Simulation summary

At the HSE06 level, tetragonal perovskite NbKO3 shows a volume per atom of 13 Å^3/atom. As measured, it has a volume of 12.98 Å³/atom (diffraction).
According to MS-B86bl, Ga2TiMg (P4/mmm) has a volume per atom of 17 Å^3/atom.
According to rev-vdW-DF2, WKCsO2F4 (Cm) (+3% biaxial strain in the (001) plane) has a volume per atom of 18 Å^3/atom.
According to r²SCAN, La2Au2SbP (P3m1) has a volume per atom of 25 Å^3/atom.
According to PBEsol, L12 Pd3Ti (+1% biaxial strain in the (001) plane) has a volume per atom of 15 Å^3/atom. In experiments on unstrained Pd3Ti (Pm-3m), the volume is 13.94 Å³/atom (diffraction).
At the LAK level, MnTa (Pm-3m) shows a volume per atom of 15 Å^3/atom.
At the SevenNet-l3i5 (machine-learned potential) level, tetrataenite (FeNi) (+1% biaxial strain in the (110) plane) shows a volume per atom of 11 Å^3/atom. In experiments on unstrained FeNi (P4/mmm), the volume is 11.49 Å³/atom (diffraction).
At the PET-MAD-S 1.6 (machine-learned potential) level, CuLa2N2 (I4/mmm) shows a volume per atom of 17 Å^3/atom.
According to HSE06, Ag2Si (R-3m) has a volume per atom of 18 Å^3/atom.
According to PBEsol, Hf2ZrTa3Mn6 (Cmmm) has a volume per atom of 15 Å^3/atom.
At the GFN1-xTB (tight binding) level, GaN (R3m) (at 7.5 GPa) shows a volume per atom of 12 Å^3/atom. Measurements on GaN (P63mc) at ambient pressure find a volume of 11.52 Å³/atom (diffraction).
At the r²SCAN level, Ga3Cu2 (P-3m1) shows a volume per atom of 15 Å^3/atom.
According to r²SCAN+rVV10, 2H-Au has a volume per atom of 17 Å^3/atom. As measured, it has a volume of 17.77 Å³/atom (diffraction).
According to PBEsol, Co2Nb (Immm) has a volume per atom of 13 Å^3/atom. Experiment gives Co2Nb (Fd-3m) a volume of 12.95 Å³/atom (diffraction).
At the r²SCAN level, NbTaGe (Fmmm) (-2% uniaxial strain along [001]) shows a volume per atom of 17 Å^3/atom.
At the HSE06 level, SnNi2 (Fd-3m) shows a volume per atom of 14 Å^3/atom.